Task: estimate the HSE06 result for tetragonal Au6Ag in P4/mmm, no. 123.
Answer: density of states within about 0.4 eV of the Fermi energy 0.205 states/eV per atom

Experiment gives RuSn2 (I4/mcm) a volume of 19.37 Å³/atom (diffraction).
Q: What does r2SCAN+rVV10 give for tetragonal RuSn2 in I4/mcm, no. 140?
A: The volume is 19.3 Å³/atom.

Q: What does r2SCAN give for S substituting for O (S_{O}) (site 1 of 2) in rhombohedral Y3ScO6 in R-3, no. 148 (8.33% S substitution)?
A: The theoretical maximum gap around the Fermi energy is 4.291 eV and the theoretical HOMO-LUMO gap is 4.291 eV.

Task: estimate the PBEsol result for the (10-10) trigonal CaAu2AgAl2 surface in P-3m1, no. 164 (7.7 Å thick film).
Answer: WF 4.25 eV